Computed values

CGe3Si2 (Imm2)
functional: GGA-PBEsol
volume: 17.8 Å³/atom

CdMg2O3 (P-3m1), under biaxial strain of +1.6% in the (10-10) plane
functional: GGA-PBEsol
lowest optical phonon at the zone centre (negative if imaginary): 117.9 cm⁻¹
mean lattice thermal conductivity at 300 K: 7.609 W/(m K)
lattice thermal conductivity across the c axis at 300 K: 8.626 W/(m K)
mean lattice thermal conductivity at 300 K with a single isotope of each element: 7.788 W/(m K)

InLaS2 (Amm2)
functional: PET-OMAD-S (machine-learned potential)
bulk modulus: 56 GPa

As4GaIn4N (I-4)
functional: PET-OMAD-S (machine-learned potential)
elastic constant C44: 39.97 GPa
Poisson's ratio (Hill average): 0.299
Vickers hardness (empirical estimate): 4.554 GPa
longitudinal speed of sound in a polycrystal: 4.255 km/s
transverse speed of sound in a polycrystal: 2.278 km/s
elastic Debye temperature: 262.3 K

Ag3SbSe3 (R3c)
functional: GGA-PBEsol
remark: without LO-TO splitting
top optical phonon: 219 cm-1

Cl5CoFSn (P1), P = 0.5 GPa
functional: HSE06
lowest optical phonon at the zone centre (negative if imaginary): 82.35 cm⁻¹

F5GaIn2 (I4mm)
functional: HSE06
calculated smallest direct gap: 3.496 eV

As2BiLu3 (P-3m1)
functional: GGA-PBEsol
density of states within about 0.2 eV of the Fermi level: 0.253 states/eV per atom
shear modulus (Hill average): 46.07 GPa
Young's modulus (Hill average): 115.4 GPa
elastic constant C11: 131.4 GPa
elastic constant C12: 38.78 GPa
elastic constant C13: 59.13 GPa

Hf2N6Ti3V (P-3m1)
functional: HSE06
calculated band gap: 0.00 eV

InBPAs (Pmm2)
functional: HSE06
remark: doubtful: it includes the strain energy of another functional's geometry
energy of formation: 0.07 eV/atom

P (P2/m), [010] axis strained uniaxially by +0.5%
functional: rVV10
remark: without LO-TO splitting
top optical phonon: 446 cm-1
measured: unstrained P (orthorhombic A17 black phosphorus, Cmce): highest zone-centre phonon = 467 cm⁻¹ (Raman)

cubic AsB (F-43m), [001] axis strained uniaxially by -3%
functional: HISS
volume: 13.2 Å³/atom
measured: unstrained AsB (F-43m): volume = 13.63 Å³/atom (diffraction)

AlMgZr2 (Cmmm), with the lattice vectors of Zr2ZnAl
functional: r²SCAN
density of states within about 0.2 eV of the Fermi level: 0.761 states/eV per atom
Drude plasma energy (mean over directions): 4.050 eV
resistivity times mean free path, ρλ (mean over directions): 13.04 10⁻¹⁶ Ω m²

CO2 (R-3m), P = 3 GPa
functional: DD-PBE0
calculated smallest direct gap: 12.76 eV

Br4Rb2Se (I4/mmm), under biaxial strain of +1% in the (110) plane
functional: SG4
lowest optical phonon at the zone centre (negative if imaginary): 28.08 cm⁻¹
mean electronic relative permittivity: 3.217
long-wavelength refractive index (mean over directions): 1.794

Sr3GeO5 (P-43m)
functional: BLYP
static permittivity: 13.1